With optB86b-vdW, we obtain for an isolated sheet of Bi2PoSe2 [R3m] (2-layer slab) (remark: doubtful) an IP of 6.05 eV. Calculations on a (001) film of Ag8Cu (about 11 Å thick ({311} on the underlying cubic axes), with Zn for the outermost Ag) with DFT (PBEsol) yield a computed Eg of 0.00 eV. Calculations on a neutral Zn-on-Rh antisite in RhNiZn2 [P4/mmm] (32-atom cell) with r2SCAN meta-GGA yield a mean outward relaxation of the nearest neighbours around the defect of 0.025 Å and a greatest distance moved by any host atom of 0.049 Å. With PET-MAD-S 1.6 (machine-learned potential), we obtain for a substitutional Pb dopant in hcp aluminum [P63/mmc] (substituted fraction x = 1/48) an energy of substitution of 1.48 eV. Calculations on the (100) surface plane of Ge2MnPdSr [I-4m2] (6.4-Å-thick slab) with r2SCAN meta-GGA yield a computed Eg of 0.00 eV. With SevenNet-0 (machine-learned potential), we obtain for the (11-20) surface of SrLaIr2Ga2 [P-3m1] (6.4 Å film) a surface energy γ of 0.94 J/m². Calculations on a neutral Ru antisite on the Al site in AlMgNbRu [F-43m] (periodic cell with 32 atoms) with TASK yield a net magnetic moment of the simulation cell (spin only) of 5.006 μ_B and a highest spin moment of any atom of 2.092 μ_B. With r2SCAN meta-GGA, we obtain for an Y atom occupying a La lattice site in BLa2PdPt6 [R-3m] (substituted fraction x = 1/8) an a-axis lattice constant of 5.607 Å, a unit cell dimension c of 20.55 Å, an average bond length at the dopant site (6 nearest neighbors) of 3.004 Å and a change in average atomic volume of -0.573 %. Calculations on Al4Co7IrTa4 [Fd-3m] (dopants on mutually distant sites) with r2SCAN meta-GGA (remark: doubtful) yield a defect–defect interaction energy (negative if attractive) of -0.016 eV. Calculations on a neutral Si-site vacancy in C2Hf3Si [P63/mmc] (pure-element reservoirs, 36-atom supercell) with SevenNet-0 (machine-learned potential) yield a formation energy E_f of 1.64 eV. With DFT (PBEsol), we obtain for the (10-11) surface plane of CuPd2Sn4 [R-3m] (7.4-Å-thick slab) an E_vac − EF of 4.33 eV. In experiments on BaNb2O6 (C2221), the band gap is 3.77 eV (powder, diffuse reflectance). With DFT (PBEsol), we obtain for BaNb2O6 [Pbam] a computed Eg of 2.60 eV. With r2SCAN meta-GGA, we obtain for MnPd3Zn4 [P4/mmm] a DOS near EF (about ±0.4 eV) of 0.390 states/eV per atom, a spin polarization P close to the Fermi level of -19.01 % and a highest spin moment of any atom of 3.845 μ_B. Calculations on an isolated sheet of ZrS2 (zirconium disulfide) [R-3m] (2-layer slab) with DFT-LDA yield an electron affinity of 5.76 eV. Calculations on a neutral Sn-site vacancy (site 1 of 3) in GeSSe7Sn3 [P3m1] (pure-element reservoirs, 48-atom supercell) with SCAN+rVV10 (remark: doubtful: it includes the strain energy of another functional's geometry) yield a formation energy E_f of 2.43 eV. With HSE06 hybrid DFT, we obtain for a Bi atom occupying a Sb lattice site (4-fold site) in AuLa2Pd4Sb3 [C222] (substituted fraction x = 1/9) a DOS near EF (about ±0.4 eV) of 0.317 states/eV per atom.